First-principles data

AM05 predicts that ordered Cd0.5Zn0.5Te in R3m (-1.5% (0001) biaxial strain) has a calculated smallest direct gap of 0.746 eV.

PET-OMat-S (machine-learned potential) gives InGaAlN3 in P3m1 a shear modulus (Hill average) of 85.98 GPa, a Young's modulus (Hill average) of 217.2 GPa, an elastic constant C11 of 280.0 GPa, an elastic constant C12 of 87.38 GPa, an elastic constant C13 of 74.05 GPa and an elastic constant C33 of 346.5 GPa.

GGA-PBEsol predicts that BAlAsSb in P3m1 (pressurized to 4 GPa) has a density of 4.979 g/cm³, a mean distance to the nearest neighbour of 2.281 Å and a mean distance from the B site to its 4 nearest neighbours of 2.251 Å.

r²SCAN gives B2NP in R3m (+2% (0001) biaxial strain) a calculated band gap of 0.79 eV.

GGA-PBEsol gives MnFe2Al in I4/mmm ((100) in-plane biaxial strain of +1.5%, no out-of-plane cell relaxation) a highest zone-centre vibration of the computed cell of 390.3 cm⁻¹, a largest spin moment on one atom of 2.151 μB, an energy relative to the unstrained cell of 8.247 meV/atom and a mean in-plane stress, positive in tension of 7.720 GPa.

GGA-PBE predicts that SRO in Pnma has a density of states within about 0.4 eV of the Fermi level of 0.838 states/eV per atom.

GGA-PBE gives Ce2ZrO6 in P-3m1 a volume of 12.8 Å³ per atom.

PET-OMat-S (machine-learned potential) gives FeCoB2 in P21/m (-1% (100) biaxial strain) a volume of 7.8 Å³ per atom.

MACE-MPA-0 (machine-learned potential) predicts that Fe2PtPd in Pmmm has a lowest optical phonon at the zone centre (negative if imaginary) of 92.90 cm⁻¹.

r²SCAN gives SrMnAs2O7 in P-1 a net magnetic moment of 0.00 μB per atom.

r²SCAN gives ordered Ge0.125Si0.875 in P-43m a calculated band gap of 0.59 eV.

GGA-PBE predicts that iridium oxide in P42/mnm has a volume of 11.0 Å³ per atom. As measured, it has a volume of 10.68 Å³/atom (diffraction).